Simulation summary

Formula; Symmetry; System; Theory; Volume [Å³ per atom]; observed
ordered Hg0.75Zn0.25S0.25Te0.75; R3m, No. 160; -; PET-OMAD-S (machine-learned potential); 30.3; -
WPdPt; Cmcm; +3.6% biaxial strain in the (100) plane; HSE06; 15.6; -
Ga3Al2AsSb4; Imm2; -; r2SCAN-L; 27.9; -
CdZn3SeTe3; R3m; -; PBEsol; 28.0; -
Nb4TaMo3; P4/mmm, No. 123; -; r2SCAN; 17.0; -
ordered Mg0.2Hg0.8S0.8Se0.2; R3m, No. 160; +0.8% isotropic strain within the (0001) plane; HSE06; 26.2; -
Sc3Ir2Ga; P4/mmm, No. 123; -; HSE06; 17.2; -
TaNi2As2; P-3m1, No. 164; -; r2SCAN; 15.1; -
ordered Sn0.125Si0.875; P3m1, No. 156; -2.4% strain applied along the [1-100] axis; GFN1-xTB (tight binding); 22.8; -
Zr3GeO8; I-42m, No. 121; -1% isotropic strain within the (110) plane; rigid-ion Morse (force field); 11.0; unstrained Zr3GeO8 (I-42m): volume = 10.91 Å³/atom (diffraction)
RuGe; Pm-3m, No. 221; -; HSE06; 13.4; -
HfSn2; Cmcm, No. 63; -2.25% isotropic strain within the (001) plane; AM05; 21.6; -